Computed values

| crystal | symmetry | case | measured | theory | remark | result |
|---|---|---|---|---|---|---|
| anti-CdI2-type Ti2O | #164 | (10-10) facet, 10.3 Å film | - | GGA-PBE | - | density of states within about 0.2 eV of the Fermi energy 1.226 states/eV per atom |
| intermetallic BaSn5 | #191 | (11-20) facet, 8.0 Å film | - | r²SCAN | - | mean NN distance 3.160 Å; z_max − z_min of the slab's atomic positions 5.300 Å; minimum interatomic distance 2.977 Å |
| MoSSe | #187 | Cl dopant on a S site (Cl_S), 1 in 8 | MoSSe (P3m1): band gap = 1.96 eV (film, 1 layer, 13 K, scanning tunnelling spectroscopy) | LDA | - | calculated widest band gap in the vicinity of the Fermi level 0.357 eV; calculated occupied-unoccupied gap 0.000 eV |
| monoclinic InSe | - | - | InSe (phase not stated): formation enthalpy = -28 kcal/mol (298 K) | PBE+D3 | doubtful: it includes the strain energy of another functional's geometry | formation energy per atom -0.53 eV/atom |
| hafnium vanadium oxide HfVO4 | #4 | (100) facet, 9.6 Å film | - | PBEsol+U | doubtful: it includes the strain energy of another functional's geometry | γ_surf 1.56 J m⁻² |
| titanium molybdenum nitride TiMoN2 | #187 | - | - | MACE-MPA-0 (machine-learned potential) | - | incompressibility 347 GPa |
| magnesium zinc telluride Mg2Zn3Te5 | #160 | (010) facet, 4.4 Å film | - | PBE+D3 | - | γ_surf 0.38 J m⁻² |
| hafnium zirconium nitride HfZrN2 | #123 | As dopant on a N site (As_N) (next to 2 Hf and 4 Zr), 1 in 16 | - | GGA-PBEsol | - | density of states within about 0.4 eV of the Fermi energy 0.305 states/eV per atom |
| Nb2WMo | Cmmm | (010) surface, 6.8 Å film | - | PET-MAD-S 1.6 (machine-learned potential) | - | γ_surf 2.66 J m⁻² |
| hafnium zirconium oxide HfZr3O8 | #38 | Y dopant on a Zr site (Y_Zr) (site 2 of 2), 1 in 6 | - | r²SCAN | - | energy of substitution 2.37 eV |
| indium gallium phosphide InGa4P5 | #8 | neutral vacant Ga site (Va_Ga) (site 3 of 4), 30-atom cell | - | PBE+D3 | doubtful | total spin moment per cell 0.998 Bohr magnetons |
| hcp Cu | #194 | (0001) facet, 6.4 Å film | bulk Cu (Fm-3m): band gap = 0 eV (a metal, no gap) | PBE+D3(BJ) | - | calculated Eg 0.00 eV |
| scandium aluminum nitride Sc4AlN5 | #12 | - | - | GGA-PBEsol | - | formation energy per atom -1.89 eV/atom |
| Al5PAs4 | #160 | - | - | GGA-PBEsol | - | unit cell dimension a 3.990 Å; unit-cell edge length c 48.86 Å |
| Y2O3 | Pbcn | - | Y2O3 (Ia-3): volume = 14.81 Å³/atom (diffraction) | GGA-PBEsol | - | average volume per atom 13.8 Å³ per atom |
| orthorhombic OsB2 | #59 | (100) facet, 4.3 Å film | - | GGA-PBEsol | - | work function φ 5.07 eV |
| tungsten hafnium titanium oxide W2HfTiO8 | #35 | - | - | AM05 | doubtful: it includes the strain energy of another functional's geometry | formation energy per atom -2.53 eV/atom |
| CsCl-type CoSi | Pm-3m | (110) surface, 11.8 Å film | - | PET-OMat-S (machine-learned potential) | - | γ_surf 0.82 J m⁻² |
| inverse spinel Ga2MgO4 | #74 | - | - | GGA-PBEsol | - | unit cell dimension a 5.827 Å; b-axis length 5.918 Å; unit-cell edge length c 8.262 Å |
| intermetallic La3Sn7 | #65 | - | - | PW91 | - | density of states within about 0.2 eV of the Fermi energy 0.495 states/eV per atom |
| hafnium titanium oxide HfTi3O8 | #121 | - | - | GLLB-SC | doubtful | orientationally averaged effective hole mass (harmonic average) 1.876 m_e |
| ilmenite-type MgGeO3 | #148 | (0001) facet, 9.2 Å film | - | GGA-PBEsol | - | IP 5.85 eV |
| vanadium cobalt nickel silicide VCoNiSi3 | #160 | (11-20) facet, 5.7 Å film | - | MACE-MPA-0 (machine-learned potential) | - | γ_surf 1.69 J m⁻² |
| Pb3ZrSn2O9 | Amm2 | - | - | GGA-PBE | - | calculated Eg 2.51 eV |